tetragonal rutile SnO2 by LDA → me* 0.18 m_0 [experiment: electron mass = 0.3 m_e (density-of-states)]
InGa2P3 [I-4m2], constrained to the InAl2P3 lattice by r2SCAN → me* 0.14 m_0
BaMg2Sb2 [P-3m1] by AM05 → me* 0.32 m_0
In2AlN3 [P-3m1], under uniaxial strain of -1.2% in the [0001] direction by PBEsol → me* 0.14 m_0
GaBP2 [P-4m2] by PBEsol (remark: doubtful: the gap is so narrow that the bands may be inverted) → me* 0.25 m_0
KTaO3 [Pm-3m], (001) biaxial strain, ε = -2.4% by PBEsol → me* 0.37 m_0 [experiment: KTaO3 (Pm-3m): electron mass = 0.5 m_e (density-of-states, degenerate n-type, Schottky barrier tunnelling)]
zincblende BAs by r2SCAN → me* 0.29 m_0
calcite CaCO3 [R-3c], at p = 10 GPa by PBEsol (remark: doubtful) → me* 1.72 m_0
TiSi3C4 [P-4m2], ε_biax = +2% in the (001) plane, all other strains zero by PBE → me* 0.39 m_0
defect chalcopyrite CdGa2S4, at p = 6 GPa by PBEsol → me* 0.23 m_0 [experiment: CdGa2S4 (I-4) at ambient pressure: electron mass = 0.19 m_e (single crystal, in the basal plane, 10 K, analysis of measured exciton spectra)]
InBPSb [R3m] by PBE+rVV10L → me* 0.33 m_0
GeC [R-3m], under uniaxial strain of +1.2% in the [0001] direction by GFN1-xTB (tight binding) → me* 0.14 m_0
MgIn2GeN4 [I-4] by r2SCAN → me* 0.14 m_0
HgF2 [Fm-3m], at 6 GPa by PBEsol → me* 0.27 m_0
In2GaN3 [Immm] by vdW-DF-cx → me* 0.09 m_0
hexagonal La2O2S [P-3m1], +0.8% biaxial strain in the (0001) plane by LAK → me* 1.00 m_0
GaAlN2 [P3m1] by PBEsol → me* 0.23 m_0
Li3As [Fm-3m] by PBEsol → me* 0.41 m_0
BN [P-6m2] by LDA → me* 0.82 m_0
antifluorite Rb2S [Fm-3m], at p = 4 GPa by PBEsol → me* 0.33 m_0
zincblende SiC, at p = 10 GPa by PBE → me* 0.29 m_0 [experiment: SiC (zincblende, F-43m) at ambient pressure: electron mass = 0.31 m_e]
rocksalt LiCl [Fm-3m], (001) biaxial strain, ε = +1.2% by LDA → me* 0.46 m_0
matlockite-type BaFI by rev-vdW-DF2 → me* 0.48 m_0
ordered Ga0.5Sc0.5N [R3m], constrained to the GaAlN2 lattice by r2SCAN → me* 0.28 m_0